Computed values

triclinic AlC3NH8Cl2 [P-1]
functional: r2SCAN+rVV10
zz component of the N electric-field-gradient tensor in its principal axis system: -6.33 ×10²¹ V/m²
EFG asymmetry parameter η at the N site: 0.84
modulus of the nitrogen nuclear quadrupole coupling e²Qq/h: 3.13 MHz
highest nuclear quadrupole resonance frequency of nitrogen: 3.00 MHz
zz component of the Al electric-field-gradient tensor in its principal axis system: -0.89 ×10²¹ V/m²
EFG asymmetry parameter η at the Al site: 0.70

LiIn3Cl6 [Fm-3m]
functional: r2SCAN+rVV10
theoretical direct band gap: 3.65 eV

tetragonal AsIrNa [P4/nmm]
functional: DFT (r2SCAN)
plasma frequency: 3.57 eV
√⟨v_F²⟩: 3.69 ×10⁵ m/s
resistivity–mean free path product (ρλ): 15.7 ×10⁻¹⁶ Ω m²
minimum plasma energy ħω_p: 2.86 eV
maximum Drude plasma frequency: 3.87 eV
best-axis ρλ: 13.9 ×10⁻¹⁶ Ω m²

monoclinic Cu2Pt2Zr [C2/m]
functional: DFT (r2SCAN)
volume per atom: 15.0 Å³ per atom

Y2Ni3PdSi4 [P-4m2]
functional: DFT (r2SCAN)
ε″ (interband, 3 eV): 11
ε″ (interband, 5 eV): 7.9

monoclinic Cr2HfNa2S6 [C2/m]
functional: hybrid DFT (HSE06)
theoretical direct band gap: 2.63 eV
bandgap calculated with spin–orbit coupling (SOC): 2.53 eV

trigonal CaPuTe2 [P-3m1]
functional: r2SCAN+rVV10
plasma frequency: 1.15 eV
√⟨v_F²⟩: 2.45 ×10⁵ m/s
resistivity–mean free path product (ρλ): 115 ×10⁻¹⁶ Ω m²
minimum plasma energy ħω_p: 0.27 eV
maximum Drude plasma frequency: 1.40 eV
best-axis ρλ: 77.9 ×10⁻¹⁶ Ω m²

NpSi [Pnma]
functional: DFT (r2SCAN)
mean imaginary part of the interband dielectric function from 800 to 2500 nm: 23

tetragonal O15Sr5Ti4Zr [P4/mmm]
functional: hybrid DFT (HSE06)
bandgap calculated with spin–orbit coupling (SOC): 3.30 eV
experiment: SrTi0.8Zr0.2O3 (alloy, Pm-3m): band gap = 3.19 eV (nanostructure, UV-visible absorption onset)

RbBrF2 [P63/mmc]
functional: DFT (r2SCAN)
zz component of the Rb electric-field-gradient tensor in its principal axis system: 6.88 ×10²¹ V/m²
EFG asymmetry parameter η at the Rb site: 0.00
modulus of the rubidium nuclear quadrupole coupling e²Qq/h: 22.2 MHz
highest nuclear quadrupole resonance frequency of rubidium: 11.1 MHz
zz component of the Br electric-field-gradient tensor in its principal axis system: 148 ×10²¹ V/m²
EFG asymmetry parameter η at the Br site: 0.00

tetragonal ordered YAs0.8P0.2 [I4/m]
functional: DFT (r2SCAN)
occupied P 3p band centre relative to E_F: -2.32 eV

tetragonal Ba4In3Mg [P4/mmm]
functional: DFT (r2SCAN)
bulk modulus B: 21 GPa

orthorhombic F4H2Ra [Fddd]
functional: DFT (r2SCAN)
closest H–F contact distance: 1.14 angstrom
closest Ra–F contact distance: 2.77 angstrom

monoclinic C4Hf2Ti3 [C2/m]
functional: DFT (r2SCAN)
shear modulus of elasticity: 153 GPa
E: 366 GPa
Poisson's coefficient ν: 0.20
ρ_calc: 8.26 g/cm³
bulk modulus B: 202 GPa
universal anisotropic index: 0.08

SrBiMnFeO6 [R3]
functional: r2SCAN+U
zz component of the Sr electric-field-gradient tensor in its principal axis system: 2.37 ×10²¹ V/m²
EFG asymmetry parameter η at the Sr site: 0.00
modulus of the strontium nuclear quadrupole coupling e²Qq/h: 17.5 MHz
highest nuclear quadrupole resonance frequency of strontium: 2.92 MHz
zz component of the Bi electric-field-gradient tensor in its principal axis system: -18.7 ×10²¹ V/m²
EFG asymmetry parameter η at the Bi site: 0.00

cubic AgBa2O6Ta [Fm-3m]
functional: DFT (r2SCAN)
closest Ta–O contact distance: 1.98 angstrom
closest Ag–O contact distance: 2.17 angstrom
closest Ba–O contact distance: 2.93 angstrom

Y8Ge3AsTe4 [R-3m]
functional: r2SCAN+rVV10
shear modulus of elasticity: 46.3 GPa
E: 114 GPa
Poisson's coefficient ν: 0.23
ρ_calc: 5.77 g/cm³
bulk modulus B: 69.0 GPa
universal anisotropic index: 0.63

hexagonal LaRhSn [P-62m]
functional: DFT (r2SCAN)
stiffness coefficient c11: 132 GPa
stiffness coefficient c12: 81.0 GPa
stiffness coefficient c13: 79.1 GPa
stiffness coefficient c33: 158 GPa
stiffness coefficient c44: 42.7 GPa

monoclinic CaCl2Co4O12Te4 [C2/c]
functional: r2SCAN+U+rVV10
stiffness coefficient c44: 22.8 GPa
stiffness coefficient c55: 21.1 GPa
stiffness coefficient c66: 20.7 GPa
stiffness coefficient c15: -10.2 GPa
stiffness coefficient c25: -1.0 GPa
stiffness coefficient c35: -9.8 GPa

hexagonal Na9Sn4 [P63/mmc]
functional: DFT (r2SCAN)
formation energy from the elements: -0.25 eV per atom

tetragonal CePo2 [P4/nmm]
functional: r2SCAN+rVV10
formation energy from the elements: -1.24 eV per atom

tetragonal Al4GaIr3La2 [P-4m2]
functional: DFT (r2SCAN)
real part of the dielectric constant at a wavelength of 633 nm: -2.7
imaginary dielectric function ε_2(633 nm): 17

monoclinic Ca2CuIrO6 [C2/m]
functional: DFT (r2SCAN)
stiffness coefficient c11: 162 GPa
stiffness coefficient c12: 81.5 GPa
stiffness coefficient c13: 81.4 GPa
stiffness coefficient c22: 243 GPa
stiffness coefficient c23: 114 GPa
stiffness coefficient c33: 260 GPa

cubic Sc6Te8Y [Fm-3m]
functional: r2SCAN+rVV10
zz component of the Y electric-field-gradient tensor in its principal axis system: 0.00 ×10²¹ V/m²
zz component of the Sc electric-field-gradient tensor in its principal axis system: -0.57 ×10²¹ V/m²
EFG asymmetry parameter η at the Sc site: 0.29
modulus of the scandium nuclear quadrupole coupling e²Qq/h: 3.02 MHz
highest nuclear quadrupole resonance frequency of scandium: 0.643 MHz